In the lab, ScPd (Pm-3m) shows a = 3.283 Å (CsCl type).
Task: estimate the PBEsol result for ScPd (space group Pm-3m).
Answer: lattice constant a 3.266 Å

As measured, NiS2 (Pa-3) has a = 5.676 Å (pyrite).
Task: estimate the r2SCAN0 result for pyrite-type NiS2 (space group Pa-3).
Answer: lattice constant a 5.765 Å

In experiments on MnPS3 (C2/m), a = 6.08 Å (on the paper's own axes).
Task: estimate the HSE06+D3 result for MnPS3 (space group C2/m) (remark: D3 may have made this false).
Answer: lattice constant a 5.982 Å, lattice constant b 10.367 Å, lattice constant c 6.609 Å and cell angle β 107.36 degrees

As measured, BaH2 (Pnma) has a = 6.782, b = 4.16, c = 7.843 Å (orthorhombic cotunnite-type, 298 K, Pnma setting, neutron powder diffraction, on the paper's own axes).
Q: What does RPBE give for orthorhombic BaH2?
A: The lattice constant a is 6.960 Å, the lattice constant b is 4.217 Å and the lattice constant c is 7.955 Å.